With BEEF-vdW, we obtain for Te2As2S (space group R-3m, no. 166) a lowest Γ-point phonon frequency excluding acoustic modes (imaginary reported as negative) of 36.13 1/cm.
Calculations on K2RhO2F (space group P-3m1) with r²SCAN+D3(BJ) yield a lowest Γ-point phonon frequency excluding acoustic modes (imaginary reported as negative) of 106.7 1/cm, a one-third of the trace of the high-frequency dielectric tensor of 4.490, an orientationally averaged refractive index in the long-wavelength limit of 2.119 and a birefringence n_∥ − n_⊥ relative to the optic axis of -0.613.
With mBEEF, we obtain for CsK4CuO2Se (space group P4/mmm) (+1.5% uniaxial strain along [001], other dimensions held) a strain energy per atom of 1.081 meV per atom and a stress along the uniaxial loading direction (positive for tension) of 0.785 GPa.
Calculations on Li2Ba2ZrSe3S2 (space group C2/m, no. 12) with optB88-vdW (remark: doubtful: it includes the strain energy of another functional's geometry) yield a formation enthalpy of -1.81 eV/atom.
Calculations on IrGa (space group P63/mmc, no. 194) with HSE (remark: doubtful: it includes the strain energy of another functional's geometry) yield a formation enthalpy of -0.28 eV/atom. Experimentally, IrGa (Pm-3m) has a formation enthalpy of -86.6 kJ/mol (298 K, direct synthesis calorimetry).
With GGA-PBEsol, we obtain for WAg2Cu (space group P4/mmm, no. 123) (remark: doubtful) a bulk resistivity at room temperature of 16.1 micro-ohm cm.
Calculations on BeCd3TeSe3 (space group R3m, no. 160) with BEEF-vdW yield an electron band mass of 0.10 m0.
Calculations on Hf2BSe (space group P63/mmc) with SCAN+rVV10 yield a N(E) within ~0.2 eV of E_F of 0.382 states/eV per atom.